First-principles data

1. Be2 Cd1 Se2 Te4 Zn3 (C2, no. 5), -2% uniaxial strain parallel to [100]: DFT-r2SCAN average volume per atom 25.4 Å3/atom
2. C1 Cd1 Hf1 Sc2 (P4/mmm, no. 123): DFT-PBEsol average volume per atom 18.0 Å3/atom
3. Mo2 Ta1 W3 (Cmm2, no. 35): DFT-PBEsol average volume per atom 15.8 Å3/atom
4. Cd2 Hg1 S1 Se2 Te1 Zn1 (Pm, no. 6): DFT-r2SCAN average volume per atom 27.8 Å3/atom
5. Li2BaSrSb2 (P-4m2): DFT-r2SCAN average volume per atom 36.3 Å3/atom
6. Ba1 F1 La1 S2 (P4/nmm, no. 129), +1% equibiaxial strain in (100): PET-OMat-S (machine-learned potential) average volume per atom 26.9 Å3/atom
7. Ir2 Mo1 Ta1 (I4̄m2, no. 119): HSE12s average volume per atom 15.1 Å3/atom
8. MgAlIn2 (I-4m2): DFT-r2SCAN average volume per atom 22.0 Å3/atom
9. La2 Se4 Sn1 (C2/m, no. 12): optB88-vdW average volume per atom 33.5 Å3/atom
10. Mg1 Zn2 Zr1 (Fm3̄m, no. 225): DFT-PBEsol average volume per atom 17.1 Å3/atom
11. VTiTaO6 (P42nm): DFT-PBEsol average volume per atom 10.7 Å3/atom
12. Ag1 Ca1 Ir1 (Imma, no. 74): PET-OMAD-S (machine-learned potential) average volume per atom 18.8 Å3/atom
13. Al1 In1 N4 Sc2 (P3m1, no. 156), under 12 GPa: DFT-r2SCAN average volume per atom 12.2 Å3/atom
14. ordered Ge₀.₆Si₀.₄ (R3̄m, no. 166): optB88-vdW average volume per atom 22.6 Å3/atom
15. CaC2-III (C2/m): r2SCAN+D3(BJ)-ATM average volume per atom 16.0 Å3/atom [experimental value: CaC2 (P-1): volume = 16.32 Å³/atom (diffraction)]
16. Ag1 Cu1 Ti4 (Cmmm, no. 65): DFT-HSE06 average volume per atom 16.3 Å3/atom
17. ordered Sn₀.₁₂₅Si₀.₈₇₅ (P4̄m2, no. 115): DFT-PBEsol average volume per atom 21.6 Å3/atom
18. Cd1 Ti2 (Fmmm, no. 69): DFT-r2SCAN average volume per atom 18.2 Å3/atom [experimental value: Cd1 Ti2 (I4/mmm): volume = 18.36 Å³/atom (diffraction)]
19. Pd5 V1 Zn1 (P4/mmm, no. 123): DFT-r2SCAN average volume per atom 15.1 Å3/atom
20. As4 Pb1 Rb4 Sn1 (I222, no. 23): PET-OMat-S (machine-learned potential) average volume per atom 39.2 Å3/atom
21. 33R-SiC (R3m, no. 160), -1.5% equibiaxial strain in (0001): MEAM (force field) average volume per atom 10.1 Å3/atom [experimental value: unstrained SiC (P3m1): volume = 10.35 Å³/atom (diffraction)]
22. Mg2 Pb1 S4 Sn1 (Pmm2, no. 25): DFT-r2SCAN average volume per atom 22.0 Å3/atom
23. Mo1 S1 Te1 (Cm, no. 8), +1.5% uniaxial strain parallel to [010]: HSE06+D3(BJ) average volume per atom 20.2 Å3/atom
24. Al1 Pd1 Rh1 Zn1 (Imm2, no. 44): DFT-PBEsol average volume per atom 13.4 Å3/atom